Simulation summary

Crystal; Symmetry; Method; Result; expt.
ScOs2; P63/mmc; HSE; "cell parameter a 5.142 Å; length of lattice vector c 8.579 Å"; a = 5.188, c = 8.505 Å (MgZn2 type (C14))
CrB-type PrNi; -; HSE06+D3; "cell parameter a 3.700 Å; cell parameter along the b axis 10.256 Å; length of lattice vector c 4.382 Å"; a = 3.831, b = 10.543, c = 4.369 Å (diffraction, on the paper's own axes)
szomolnokite (FeSO4·H2O); C2/c; B3LYP; "cell parameter a 7.025 Å; cell parameter along the b axis 7.804 Å; length of lattice vector c 7.788 Å; angle between the a and c axes 115.14 °"; a = 7.086, b = 7.55 Å (295 K, synchrotron powder X-ray diffraction, on the paper's own axes)
orthorhombic strontium plumbate; Pnma; AM05; "cell parameter a 6.033 Å; cell parameter along the b axis 8.361 Å; length of lattice vector c 5.877 Å"; a = 5.952 Å (14 K, powder XRD, on the paper's own axes)
A15 trimolybdenum silicide; -; vdW-DF3-opt2; cell parameter a 4.886 Å; a = 4.89 Å (cubic)
strontium hydroxide; Pnma; GGA-PBE; "cell parameter a 10.068 Å; cell parameter along the b axis 3.961 Å; length of lattice vector c 6.076 Å"; -
monoclinic tungsten dioxide; -; GGA-PBEsol; "cell parameter a 5.563 Å; cell parameter along the b axis 4.901 Å; length of lattice vector c 5.657 Å; angle between the a and c axes 120.87 °"; a = 5.557, b = 4.899 Å (single crystal, 104 K, synchrotron single-crystal X-ray diffraction, on the paper's own axes)
KNbO3; Pm-3m; AM05; cell parameter a 3.992 Å; a = 4.023 Å (cubic)